Relaxed structures from a DFT study of As on O's site in Dy2O3 (Ia-3)

They can include metastable forms and reference structures, such as a clean host or a free molecule. Learned potentials proposed many of the starting structures, and made any amorphous part.

A periodic cell (AsDy32O47, charge +7), relaxed in r2SCAN with forces of up to 0.20 eV/Å left:
80
Lattice="0 0 -10.5989 0 10.5989 0 10.5989 0 0" pbc="T T T"
Dy 5.29 0.031 -10.559
Dy 5.332 5.368 -10.564
Dy 7.971 7.616 -10.566
Dy 7.867 2.425 -10.49
Dy 2.791 3.144 -10.487
Dy 0.007 5.266 -10.511
Dy 2.732 8.309 -10.527
Dy 10.541 10.589 -10.236
O 3.646 1.349 -9.594
O 1.492 6.7 -9.58
O 6.804 3.973 -9.517
O 9.105 9.271 -9.506
O 9.5 1.552 -9.222
O 1.094 3.803 -9.199
O 6.39 6.832 -9.196
O 6.598 1.095 -9.068
O 3.939 4.31 -9.08
O 9.244 6.329 -9.089
O 4.209 9.127 -9.112
O 1.378 9.561 -9.028
Dy 5.309 2.727 -8.256
Dy 10.586 7.873 -8.271
Dy 8.154 0.019 -7.943
Dy 3.014 0.058 -7.905
Dy 7.635 5.311 -7.919
Dy 2.321 5.357 -7.939
Dy 5.365 7.889 -7.657
Dy 0.011 2.718 -7.61
O 1.405 1.122 -6.76
O 9.234 4.243 -6.806
O 3.917 6.457 -6.768
O 6.594 9.536 -6.805
O 4.261 1.547 -6.703
O 6.337 3.822 -6.654
O 1.044 6.83 -6.664
O 9.46 9.053 -6.679
O 9.102 1.324 -6.351
O 1.511 3.969 -6.336
O 6.813 6.692 -6.332
Dy 0.002 10.522 -5.685
O 3.55 9.523 -5.528
Dy 5.468 0.159 -5.365
Dy 2.794 2.436 -5.365
Dy 10.583 5.307 -5.397
Dy 7.947 3.015 -5.318
Dy 5.327 5.329 -5.277
Dy 2.678 7.501 -5.292
Dy 7.862 8.243 -5.315
O 6.854 1.434 -4.187
O 3.846 3.994 -4.236
O 9.083 6.71 -4.206
O 9.59 3.844 -3.973
O 1.107 9.249 -4.028
O 4.036 1.262 -3.85
O 4.262 6.837 -3.87
O 6.393 9.207 -3.88
O 6.704 4.301 -3.83
O 1.411 6.235 -3.812
O 9.347 9.745 -3.605
O 1.064 1.109 -3.472
Dy 3.029 10.147 -3.333
Dy 10.591 7.549 -2.96
Dy 5.371 2.764 -2.937
As 0.136 10.399 -2.77
Dy 7.471 0.039 -2.583
Dy 3.072 5.307 -2.6
Dy 8.223 5.287 -2.626
Dy 10.58 2.936 -2.39
Dy 5.388 7.902 -2.257
O 9.733 0.843 -1.709
O 1.439 4.163 -1.455
O 0.863 9.467 -1.492
O 3.941 9.527 -1.496
O 6.722 6.352 -1.44
O 6.42 1.521 -1.314
O 4.327 3.866 -1.316
O 9.584 6.721 -1.299
O 9.119 3.842 -1.092
O 3.839 6.726 -0.987
O 6.792 9.256 -0.977

A periodic cell (AsDy32O47, charge +6, atomic moments summing to 0.8 μB), relaxed in r2SCAN with forces of up to 0.22 eV/Å left:
80
Lattice="0 0 -10.5989 0 10.5989 0 10.5989 0 0" pbc="T T T"
Dy 5.285 0.027 -10.573
Dy 5.323 5.374 -10.567
Dy 7.974 7.619 -10.573
Dy 7.887 2.421 -10.499
Dy 2.78 3.137 -10.487
Dy 10.593 5.268 -10.524
Dy 2.684 8.307 -10.544
Dy 10.543 10.568 -10.184
O 3.653 1.349 -9.595
O 1.482 6.689 -9.571
O 6.799 3.968 -9.53
O 9.084 9.265 -9.465
O 9.48 1.548 -9.193
O 1.079 3.793 -9.202
O 6.38 6.838 -9.201
O 6.593 1.088 -9.07
O 3.931 4.308 -9.088
O 9.233 6.331 -9.091
O 4.207 9.127 -9.141
O 1.384 9.537 -8.982
Dy 5.295 2.718 -8.261
Dy 10.575 7.874 -8.247
Dy 3.024 0.044 -7.878
Dy 8.164 0.026 -7.913
Dy 2.308 5.344 -7.934
Dy 7.617 5.312 -7.93
Dy 5.34 7.9 -7.658
Dy 0.002 2.707 -7.598
O 1.388 1.097 -6.787
O 9.223 4.255 -6.813
O 3.907 6.445 -6.786
O 6.594 9.532 -6.812
O 4.252 1.558 -6.697
O 6.33 3.82 -6.664
O 1.038 6.812 -6.668
O 9.46 9.058 -6.637
O 9.096 1.337 -6.335
O 1.494 3.961 -6.328
O 6.793 6.687 -6.34
O 3.626 9.506 -5.633
Dy 0.013 10.542 -5.59
Dy 5.49 0.182 -5.375
Dy 10.572 5.319 -5.39
Dy 2.735 2.411 -5.333
Dy 7.945 3.028 -5.32
Dy 5.295 5.319 -5.289
Dy 2.647 7.513 -5.286
Dy 7.854 8.231 -5.325
O 6.897 1.435 -4.173
O 3.827 3.982 -4.23
O 9.067 6.726 -4.215
O 1.26 9.112 -4.136
O 9.55 3.883 -3.978
O 4.081 1.255 -3.874
O 4.259 6.845 -3.878
O 6.431 9.219 -3.874
O 1.017 1.291 -3.804
O 6.682 4.31 -3.837
O 1.39 6.211 -3.805
O 9.516 9.803 -3.489
Dy 3.027 10.155 -3.388
Dy 10.589 7.605 -2.965
Dy 5.382 2.756 -2.937
Dy 7.543 0.034 -2.588
Dy 3.063 5.31 -2.61
Dy 8.218 5.302 -2.63
As 0.308 10.478 -2.602
Dy 10.595 2.95 -2.437
Dy 5.378 7.915 -2.265
O 9.809 0.938 -1.602
O 1.443 4.165 -1.453
O 3.903 9.538 -1.526
O 6.702 6.363 -1.443
O 6.453 1.508 -1.326
O 4.325 3.858 -1.316
O 9.557 6.696 -1.318
O 0.688 9.193 -1.317
O 9.115 3.85 -1.107
O 3.829 6.73 -0.994
O 6.794 9.26 -0.99

A periodic cell (AsDy32O47, charge +3), relaxed in r2SCAN with forces of up to 0.19 eV/Å left:
80
Lattice="0 0 -10.5989 0 10.5989 0 10.5989 0 0" pbc="T T T"
Dy 2.699 3.003 -10.557
Dy 7.94 7.602 -10.593
Dy 2.682 8.277 -10.594
Dy 0.001 5.349 -10.525
O 3.803 1.366 -9.555
O 6.805 3.919 -9.575
O 9.158 9.188 -9.62
O 1.557 6.668 -9.523
O 9.555 1.47 -9.289
O 6.661 1.029 -9.168
O 6.337 6.782 -9.234
O 4.25 9.106 -9.224
O 1.071 3.806 -9.087
O 3.933 4.267 -9.09
O 9.234 6.348 -9.062
O 1.377 9.581 -9.086
Dy 5.345 2.645 -8.349
Dy 0.014 7.953 -8.338
Dy 8.176 10.49 -8.066
Dy 2.335 5.347 -7.989
Dy 7.596 5.293 -7.968
Dy 3.01 10.577 -7.957
Dy 10.477 2.575 -7.65
Dy 5.272 7.906 -7.624
O 9.209 4.236 -6.769
O 6.636 9.485 -6.809
O 1.411 1.123 -6.651
O 4.396 1.434 -6.74
O 6.32 3.781 -6.669
O 3.918 6.309 -6.746
O 1.08 6.786 -6.695
O 9.519 8.976 -6.709
O 8.888 1.208 -6.541
O 6.811 6.652 -6.36
O 3.794 9.214 -6.346
O 1.258 3.777 -5.84
Dy 10.483 10.424 -5.487
Dy 3.029 2.331 -5.393
Dy 7.878 2.9 -5.389
Dy 10.467 5.577 -5.369
Dy 5.364 5.34 -5.263
Dy 2.67 7.629 -5.274
Dy 7.881 8.267 -5.295
Dy 5.338 10.523 -5.308
As 0.292 2.608 -4.769
O 6.774 1.342 -4.253
O 3.896 3.954 -4.264
O 1.465 9.341 -4.266
O 9.03 6.694 -4.181
O 9.773 3.796 -3.877
O 4.243 6.8 -3.912
O 6.341 9.083 -3.915
O 9.229 9.58 -3.86
O 3.871 1.078 -3.844
O 6.784 4.2 -3.811
O 1.32 6.4 -3.817
Dy 5.35 2.663 -2.96
Dy 10.589 7.995 -2.948
Dy 2.97 5.306 -2.653
Dy 8.273 5.328 -2.581
Dy 2.393 10.526 -2.6
Dy 7.617 10.589 -2.647
Dy 5.316 7.925 -2.301
Dy 0.01 2.735 -1.992
O 9.245 1.052 -1.507
O 6.684 6.322 -1.503
O 3.936 9.535 -1.518
O 6.346 1.475 -1.387
O 4.249 3.803 -1.377
O 1.396 4.31 -1.363
O 1.092 9.095 -1.367
O 9.572 6.799 -1.337
O 1.536 1.382 -1.129
O 3.805 6.664 -1.054
O 9.117 3.956 -0.983
O 6.798 9.215 -1.041
Dy 7.919 2.287 -0.01
Dy 5.297 5.297 -0.01
Dy 0.012 10.567 -0.012
Dy 5.295 10.589 -0.017

A periodic cell (AsDy32O47, charge +4, atomic moments summing to 0.7 μB), relaxed in r2SCAN with forces of up to 0.27 eV/Å left:
80
Lattice="0 0 -10.5989 0 10.5989 0 10.5989 0 0" pbc="T T T"
Dy 2.697 3 -10.581
Dy 7.93 7.616 -10.581
Dy 2.689 8.281 -10.589
Dy 0.001 5.359 -10.548
O 3.806 1.366 -9.57
O 6.803 3.921 -9.581
O 9.124 9.213 -9.576
O 1.545 6.681 -9.545
O 9.547 1.471 -9.264
O 6.335 6.782 -9.233
O 4.25 9.112 -9.213
O 6.686 1.026 -9.138
O 1.088 3.829 -9.101
O 3.931 4.266 -9.114
O 9.234 6.341 -9.07
O 1.365 9.591 -9.071
Dy 5.336 2.651 -8.37
Dy 0.004 7.945 -8.345
Dy 7.593 5.298 -7.979
Dy 2.365 5.384 -8.033
Dy 8.224 10.53 -8.01
Dy 3.02 10.575 -7.971
Dy 10.504 2.602 -7.716
Dy 5.293 7.924 -7.621
O 4.426 1.421 -6.754
O 9.214 4.204 -6.775
O 3.928 6.324 -6.763
O 6.662 9.514 -6.793
O 6.286 3.798 -6.686
O 1.076 6.775 -6.708
O 9.528 8.97 -6.702
O 1.413 1.17 -6.622
O 9.043 1.268 -6.401
O 6.819 6.657 -6.36
O 3.789 9.214 -6.349
O 1.222 3.754 -5.77
Dy 10.554 10.344 -5.471
Dy 3.075 2.329 -5.432
Dy 7.794 2.929 -5.392
Dy 10.454 5.591 -5.383
Dy 5.35 5.359 -5.269
Dy 2.677 7.614 -5.28
Dy 7.884 8.266 -5.285
Dy 5.328 10.503 -5.297
As 0.286 2.578 -4.803
O 6.75 1.345 -4.264
O 3.883 3.961 -4.276
O 9.025 6.677 -4.172
O 1.499 9.313 -4.244
O 3.836 1.09 -3.854
O 9.742 3.686 -3.949
O 4.239 6.806 -3.913
O 6.347 9.078 -3.912
O 9.253 9.572 -3.855
O 6.775 4.206 -3.816
O 1.305 6.379 -3.832
Dy 5.334 2.663 -2.958
Dy 10.593 7.975 -2.933
Dy 2.967 5.315 -2.655
Dy 7.615 10.588 -2.656
Dy 8.245 5.34 -2.567
Dy 2.405 10.508 -2.581
Dy 5.312 7.928 -2.299
Dy 10.569 2.717 -1.977
O 9.229 1.042 -1.486
O 6.679 6.332 -1.499
O 3.947 9.54 -1.501
O 6.338 1.475 -1.386
O 4.24 3.81 -1.388
O 1.377 4.294 -1.396
O 1.089 9.09 -1.352
O 9.557 6.803 -1.333
O 1.512 1.377 -1.145
O 3.8 6.668 -1.052
O 6.805 9.219 -1.05
O 9.11 3.948 -0.992
Dy 7.899 2.281 -0.007
Dy 5.295 5.302 -0.015
Dy 0.002 10.553 -0.01
Dy 5.319 10.579 -0.002

A periodic cell (AsDy64O95, charge +7), relaxed in r2SCAN:
160
Lattice="-10.5989 -10.5989 0 -10.5989 0 -10.5989 0 -10.5989 -10.5989" pbc="T T T"
O -12.115 -11.99 -20.166
O -14.855 -14.402 -19.841
O -17.283 -16.929 -19.717
Dy -13.606 -15.882 -18.553
Dy -13.003 -10.627 -18.639
Dy -15.933 -13.26 -18.241
Dy -10.616 -7.904 -18.241
O -17.274 -14.844 -17.392
O -14.555 -11.673 -17.395
O -16.933 -19.649 -17.3
O -14.87 -17.371 -17.272
O -11.718 -12.188 -17.318
O -9.191 -9.468 -17.345
O -14.41 -14.514 -16.957
O -12.087 -9.309 -16.95
O -19.703 -17.243 -16.945
Dy -10.594 -10.707 -16.344
O -7.065 -11.724 -16.231
Dy -18.409 -18.756 -16.006
Dy -13.348 -12.967 -15.969
Dy -13.247 -18.185 -15.911
Dy -15.908 -15.865 -15.902
Dy -18.554 -13.57 -15.884
O -14.413 -9.241 -14.851
O -14.357 -19.782 -14.826
O -17.389 -17.205 -14.847
O -12.108 -14.517 -14.843
O -9.499 -11.969 -14.673
O -11.617 -6.805 -14.604
O -11.654 -17.373 -14.539
O -9.184 -14.961 -14.469
O -16.94 -14.362 -14.508
O -14.782 -12.081 -14.496
O -6.599 -9.356 -14.483
O -14.524 -16.907 -14.416
O -19.851 -14.886 -14.389
O -11.858 -11.468 -14.254
O -9.534 -9.517 -14.104
Dy -7.542 -11.11 -14.026
Dy -15.841 -18.465 -13.554
Dy -10.616 -13.683 -13.604
As -10.47 -10.822 -13.425
Dy -18.187 -15.838 -13.252
Dy -12.942 -5.28 -13.286
Dy -12.958 -15.967 -13.223
Dy -13.756 -10.597 -13.237
Dy -2.98 -10.597 -13.233
Dy -10.641 -7.689 -13.011
Dy -10.604 -18.56 -12.919
Dy -5.22 -13.338 -12.922
Dy -15.919 -13.243 -12.874
O -11.481 -9.786 -12.358
O -9.752 -11.748 -12.151
O -6.706 -11.731 -12.181
O -11.974 -20.156 -12.079
O -9.237 -16.929 -12.093
O -14.508 -14.826 -12.072
O -9.167 -6.479 -12.099
O -17.255 -11.624 -12.027
O -4.278 -9.11 -11.973
O -6.303 -6.728 -11.957
O -11.649 -3.873 -11.982
O -11.626 -14.433 -11.916
O -20.15 -12.112 -11.929
O -14.759 -9.103 -11.949
O -6.789 -14.535 -11.661
O -3.833 -11.996 -11.661
O -12.084 -6.776 -11.719
O -12.12 -17.282 -11.644
O -17.385 -14.496 -11.608
O -14.401 -11.953 -11.6
Dy -5.315 -10.604 -10.656
Dy -10.605 -21.186 -10.597
Dy -7.966 -18.222 -10.608
Dy -10.608 -15.961 -10.557
Dy -15.854 -15.868 -10.605
Dy -5.33 -15.886 -10.591
Dy -13.253 -13.603 -10.587
Dy -18.555 -12.889 -10.569
Dy -7.878 -12.947 -10.581
Dy -2.657 -8.296 -10.608
Dy -10.61 -5.301 -10.592
Dy -13.252 -3.004 -10.615
Dy -15.913 -10.602 -10.531
Dy -13.348 -8.194 -10.507
Dy -7.81 -7.468 -10.513
Dy -10.688 -10.646 -10.283
O -6.93 -9.261 -9.674
O -9.105 -14.515 -9.581
O -14.412 -6.644 -9.556
O -9.126 -3.954 -9.586
O -12.109 -11.946 -9.528
O -17.424 -9.237 -9.522
O -3.813 -6.679 -9.545
O -6.378 -12.127 -9.277
O -11.684 -9.062 -9.271
O -9.546 -17.403 -9.216
O -14.831 -14.391 -9.215
O -9.227 -11.688 -9.16
O -1.09 -9.115 -9.202
O -9.538 -6.827 -9.247
O -11.972 -14.847 -9.082
O -16.967 -12.063 -9.079
O -4.007 -9.584 -9.133
O -14.543 -9.504 -9.067
O -6.663 -6.324 -9.098
O -11.979 -4.312 -9.149
O -9.247 -1.028 -8.999
Dy -10.631 -2.703 -8.36
Dy -5.293 -7.961 -8.288
Dy -15.922 -7.888 -8.295
Dy -10.608 -13.307 -8.246
Dy -8.272 -15.877 -7.962
Dy -8.322 -5.304 -7.967
Dy -18.204 -10.554 -7.949
Dy -12.966 -10.587 -7.885
Dy -7.616 -10.605 -7.942
Dy -2.974 -5.333 -7.948
Dy -10.595 -7.961 -7.603
Dy -5.221 -2.736 -7.647
O -14.585 -11.666 -6.836
O -9.252 -9.588 -6.833
O -11.979 -6.357 -6.834
O -1.383 -6.379 -6.806
O -6.697 -4.203 -6.815
O -9.544 -14.388 -6.675
O -11.698 -12.105 -6.678
O -6.36 -9.132 -6.711
O -4.268 -6.833 -6.688
O -9.588 -3.819 -6.705
O -6.811 -11.974 -6.366
O -12.124 -9.228 -6.367
O -9.108 -6.69 -6.37
O -3.806 -3.959 -6.346
Dy -10.608 -15.837 -5.351
Dy -15.708 -10.462 -5.391
Dy -10.624 -5.388 -5.382
Dy -7.94 -3.157 -5.365
Dy -13.257 -12.923 -5.277
Dy -10.614 -10.615 -5.279
Dy -5.336 -10.604 -5.328
Dy -7.958 -8.32 -5.298
Dy -2.679 -7.642 -5.34
Dy -5.283 -5.343 -5.304
O -6.778 -6.705 -4.269
O -1.527 -3.935 -4.256
O -9.122 -11.978 -4.234
O -9.557 -9.112 -3.937
O -6.365 -3.824 -3.934
O -4.337 -1.429 -3.944
O -11.999 -11.67 -3.803
O -6.662 -9.575 -3.805
O -3.916 -6.37 -3.847
Dy -10.601 -13.249 -2.968
Dy -5.312 -7.954 -3.003
Dy -8.293 -10.605 -2.635
Dy -7.573 -5.375 -2.637
O -3.915 -4.305 -1.504
O -6.33 -6.826 -1.369
O -9.118 -9.226 -1.046

A periodic cell (AsDy64O95, charge +6, atomic moments summing to 0.8 μB), relaxed in r2SCAN with forces of up to 0.19 eV/Å left:
160
Lattice="-10.5989 -10.5989 0 -10.5989 0 -10.5989 0 -10.5989 -10.5989" pbc="T T T"
Dy -15.929 -15.915 -21.158
O -12.106 -11.994 -20.145
O -14.853 -14.415 -19.819
O -17.29 -16.938 -19.704
Dy -12.984 -10.623 -18.61
Dy -13.596 -15.902 -18.543
Dy -15.943 -13.271 -18.227
Dy -10.637 -7.915 -18.244
O -17.288 -14.858 -17.383
O -14.553 -11.689 -17.4
O -9.218 -9.509 -17.411
O -17.002 -19.601 -17.311
O -14.862 -17.402 -17.267
O -11.695 -12.179 -17.272
O -14.425 -14.55 -16.95
O -12.106 -9.289 -16.966
O -19.743 -17.259 -16.924
Dy -10.585 -10.655 -16.226
Dy -13.33 -13.009 -15.996
Dy -13.232 -18.161 -15.893
Dy -15.935 -15.909 -15.904
Dy -18.553 -13.575 -15.872
Dy -15.89 -10.602 -15.898
Dy -7.942 -8.236 -15.932
O -14.348 -19.755 -14.832
O -17.424 -17.25 -14.836
O -12.088 -14.48 -14.834
O -9.123 -11.995 -14.762
O -14.362 -9.247 -14.828
O -11.678 -6.733 -14.598
O -11.651 -17.363 -14.52
O -9.197 -14.939 -14.462
O -16.92 -14.364 -14.514
O -14.671 -12.065 -14.488
O -6.608 -9.455 -14.525
O -9.775 -9.231 -14.517
O -14.54 -16.908 -14.398
O -19.858 -14.88 -14.375
Dy -7.064 -11.425 -14.162
O -11.519 -11.387 -14.108
Dy -15.88 -18.486 -13.568
Dy -10.583 -13.544 -13.592
As -10.072 -10.655 -13.304
Dy -12.939 -5.276 -13.28
Dy -12.939 -15.931 -13.22
Dy -18.177 -15.838 -13.246
Dy -13.581 -10.598 -13.246
Dy -3.035 -10.575 -13.219
Dy -10.62 -7.643 -13.053
Dy -10.613 -18.559 -12.905
Dy -15.875 -13.228 -12.891
Dy -5.197 -13.398 -12.812
O -11.253 -9.671 -12.248
O -12.005 -20.156 -12.085
O -9.233 -16.936 -12.091
O -14.502 -14.816 -12.06
O -6.678 -11.752 -12.103
O -17.232 -11.622 -12.064
O -9.151 -6.446 -12.082
O -9.796 -11.982 -11.996
O -14.652 -9.111 -11.97
O -4.31 -9.116 -11.963
O -6.298 -6.728 -11.955
O -11.644 -3.855 -11.968
O -11.618 -14.44 -11.946
O -20.148 -12.102 -11.948
O -12.078 -6.741 -11.713
O -12.124 -17.28 -11.64
O -17.362 -14.485 -11.63
O -6.78 -14.547 -11.627
O -3.815 -12.011 -11.64
O -14.338 -11.937 -11.635
Dy -7.966 -18.23 -10.607
Dy -10.611 -15.95 -10.562
Dy -15.856 -15.843 -10.59
Dy -13.24 -13.598 -10.582
Dy -18.538 -12.887 -10.589
Dy -7.923 -12.934 -10.576
Dy -15.874 -10.601 -10.566
Dy -5.327 -10.616 -10.614
Dy -0.017 -10.592 -10.601
Dy -2.675 -8.285 -10.6
Dy -10.595 -5.295 -10.585
Dy -13.234 -3.015 -10.577
Dy -13.288 -8.194 -10.497
Dy -7.809 -7.484 -10.521
Dy -10.638 -10.672 -10.265
O -9.112 -14.531 -9.559
O -6.926 -9.265 -9.638
O -17.385 -9.237 -9.564
O -9.11 -3.949 -9.584
O -12.09 -11.957 -9.506
O -14.401 -6.662 -9.546
O -3.817 -6.662 -9.527
O -9.552 -17.412 -9.219
O -14.848 -14.356 -9.194
O -16.934 -12.061 -9.158
O -6.385 -12.126 -9.241
O -11.661 -9.078 -9.235
O -1.099 -9.115 -9.222
O -9.536 -6.835 -9.242
O -11.98 -14.849 -9.082
O -9.212 -11.707 -9.072
O -3.999 -9.572 -9.107
O -14.527 -9.517 -9.056
O -6.669 -6.337 -9.107
O -11.966 -4.306 -9.125
O -9.233 -1.044 -9.051
Dy -15.933 -7.902 -8.306
Dy -5.288 -7.949 -8.271
Dy -10.613 -2.68 -8.343
Dy -10.607 -13.32 -8.226
Dy -18.198 -10.58 -7.964
Dy -8.32 -5.319 -7.966
Dy -8.291 -15.903 -7.944
Dy -12.926 -10.586 -7.899
Dy -7.602 -10.614 -7.901
Dy -3.008 -5.29 -7.936
Dy -10.582 -7.956 -7.582
Dy -5.296 -2.66 -7.584
O -14.521 -11.653 -6.824
O -9.246 -9.587 -6.797
O -11.967 -6.351 -6.815
O -1.402 -6.356 -6.809
O -6.704 -4.25 -6.81
O -9.538 -14.394 -6.66
O -6.334 -9.131 -6.679
O -4.29 -6.796 -6.666
O -9.601 -3.846 -6.717
O -11.696 -12.126 -6.641
O -6.788 -11.974 -6.316
O -12.121 -9.225 -6.344
O -9.101 -6.689 -6.348
O -3.84 -3.918 -6.313
O -6.838 -1.257 -6.058
Dy -15.658 -10.327 -5.538
Dy -10.629 -15.828 -5.35
Dy -7.994 -3.135 -5.413
Dy -13.285 -12.893 -5.278
Dy -10.622 -10.606 -5.262
Dy -7.942 -8.311 -5.278
Dy -2.678 -7.621 -5.339
Dy -10.614 -5.37 -5.338
Dy -5.304 -5.315 -5.289
O -1.548 -3.899 -4.253
O -9.141 -11.977 -4.231
O -6.779 -6.683 -4.239
O -9.554 -9.108 -3.924
O -6.401 -3.709 -3.907
O -4.639 -1.296 -3.894
O -12.069 -11.661 -3.793
O -6.643 -9.566 -3.795
O -3.935 -6.35 -3.828
Dy -10.62 -13.242 -2.969
Dy -5.28 -7.959 -2.98
Dy -8.288 -10.602 -2.634
Dy -7.594 -5.354 -2.63
O -6.322 -6.833 -1.359
O -3.897 -4.339 -1.449
O -9.128 -9.232 -1.043

A periodic cell (AsDy32O47, charge +7), relaxed in HSE06 with forces of up to 0.22 eV/Å left:
80
Lattice="0 0 -10.5989 0 10.5989 0 10.5989 0 0" pbc="T T T"
Dy 5.283 0.032 -10.557
Dy 5.322 5.374 -10.557
Dy 7.966 7.618 -10.567
Dy 7.862 2.434 -10.483
Dy 2.791 3.132 -10.492
Dy -0.001 5.25 -10.513
Dy 2.732 8.311 -10.518
Dy 10.549 0.004 -10.243
O 3.642 1.34 -9.589
O 1.488 6.696 -9.592
O 6.801 3.982 -9.517
O 9.112 9.278 -9.521
O 9.499 1.559 -9.228
O 1.093 3.786 -9.202
O 6.386 6.839 -9.191
O 6.598 1.097 -9.061
O 3.939 4.312 -9.074
O 9.237 6.326 -9.092
O 4.216 9.126 -9.108
O 1.378 9.562 -9.025
Dy 5.306 2.731 -8.253
Dy 10.58 7.876 -8.283
Dy 3.023 0.043 -7.879
Dy 8.16 0.017 -7.948
Dy 7.63 5.316 -7.915
Dy 2.315 5.355 -7.945
Dy 0.009 2.712 -7.601
Dy 5.363 7.893 -7.649
O 9.231 4.244 -6.812
O 3.915 6.447 -6.772
O 6.598 9.538 -6.804
O 1.401 1.119 -6.745
O 4.265 1.557 -6.696
O 6.332 3.824 -6.653
O 1.04 6.843 -6.668
O 9.451 9.044 -6.682
O 9.099 1.32 -6.352
O 1.509 3.972 -6.333
O 6.811 6.689 -6.321
Dy -0.001 10.508 -5.677
O 3.546 9.533 -5.572
Dy 5.476 0.169 -5.367
Dy 2.786 2.437 -5.362
Dy 10.573 5.32 -5.401
Dy 7.947 3.014 -5.321
Dy 5.318 5.328 -5.273
Dy 2.668 7.51 -5.298
Dy 7.858 8.242 -5.31
O 6.865 1.432 -4.179
O 3.838 3.991 -4.227
O 9.081 6.713 -4.203
O 9.593 3.844 -3.981
O 1.112 9.254 -4.023
O 4.257 6.852 -3.874
O 6.391 9.205 -3.876
O 4.031 1.258 -3.841
O 6.706 4.304 -3.827
O 1.406 6.239 -3.813
O 9.383 9.747 -3.594
O 1.065 1.083 -3.471
Dy 3.043 10.139 -3.335
Dy 5.376 2.763 -2.93
Dy 10.596 7.553 -2.948
As 0.152 10.396 -2.777
Dy 7.492 0.04 -2.574
Dy 3.065 5.31 -2.597
Dy 8.226 5.287 -2.627
Dy 10.582 2.925 -2.41
Dy 5.387 7.902 -2.257
O 9.757 0.826 -1.728
O 1.437 4.149 -1.461
O 0.879 9.489 -1.522
O 3.931 9.529 -1.491
O 6.719 6.349 -1.443
O 6.429 1.525 -1.313
O 4.329 3.862 -1.313
O 9.584 6.725 -1.293
O 9.117 3.836 -1.099
O 3.828 6.729 -0.989
O 6.79 9.257 -0.975

A periodic cell (AsDy32O47, charge +6, net moment 1 μB), relaxed in HSE06 with forces of up to 0.20 eV/Å left:
80
Lattice="0 0 -10.5989 0 10.5989 0 10.5989 0 0" pbc="T T T"
Dy 5.279 0.028 -10.571
Dy 5.314 5.381 -10.557
Dy 7.976 7.618 -10.574
Dy 7.882 2.429 -10.489
Dy 2.777 3.126 -10.493
Dy 10.586 5.257 -10.526
Dy 2.682 8.315 -10.542
Dy 10.564 10.59 -10.179
O 3.645 1.338 -9.595
O 1.48 6.683 -9.583
O 6.793 3.976 -9.53
O 9.099 9.274 -9.482
O 9.481 1.556 -9.192
O 1.075 3.776 -9.206
O 6.377 6.851 -9.193
O 6.593 1.087 -9.063
O 3.927 4.306 -9.084
O 9.228 6.327 -9.09
O 4.213 9.123 -9.142
O 1.388 9.533 -8.973
Dy 5.292 2.717 -8.263
Dy 10.573 7.873 -8.258
Dy 3.033 0.026 -7.851
Dy 8.168 0.024 -7.917
Dy 2.3 5.339 -7.942
Dy 7.609 5.314 -7.929
Dy -0.001 2.703 -7.584
Dy 5.325 7.905 -7.644
O 1.388 1.094 -6.776
O 9.218 4.257 -6.818
O 3.905 6.424 -6.795
O 6.594 9.535 -6.814
O 4.257 1.568 -6.687
O 6.325 3.817 -6.664
O 1.036 6.819 -6.672
O 9.451 9.044 -6.643
O 9.091 1.331 -6.333
O 1.492 3.964 -6.322
O 6.788 6.683 -6.333
O 3.63 9.501 -5.698
Dy 0.018 10.524 -5.579
Dy 5.496 0.184 -5.374
Dy 10.559 5.332 -5.393
Dy 2.726 2.406 -5.329
Dy 7.944 3.027 -5.322
Dy 5.288 5.315 -5.289
Dy 2.643 7.514 -5.296
Dy 7.845 8.228 -5.328
O 6.899 1.432 -4.168
O 3.821 3.977 -4.223
O 9.065 6.736 -4.212
O 1.274 9.106 -4.155
O 9.547 3.888 -3.984
O 4.064 1.244 -3.861
O 4.259 6.859 -3.884
O 6.432 9.216 -3.872
O 0.977 1.271 -3.797
O 6.68 4.311 -3.832
O 1.387 6.207 -3.807
O 9.561 9.82 -3.465
Dy 3.034 10.132 -3.384
Dy 10.597 7.615 -2.963
Dy 5.382 2.752 -2.931
Dy 7.559 0.036 -2.581
Dy 3.061 5.314 -2.606
Dy 8.219 5.306 -2.63
As 0.327 10.498 -2.601
Dy 10.594 2.956 -2.45
Dy 5.382 7.918 -2.265
O 9.848 0.933 -1.61
O 1.444 4.159 -1.458
O 3.902 9.539 -1.517
O 6.699 6.363 -1.443
O 6.462 1.511 -1.325
O 4.329 3.855 -1.313
O 9.56 6.705 -1.317
O 0.702 9.228 -1.343
O 9.109 3.848 -1.109
O 3.822 6.734 -0.996
O 6.8 9.262 -0.99
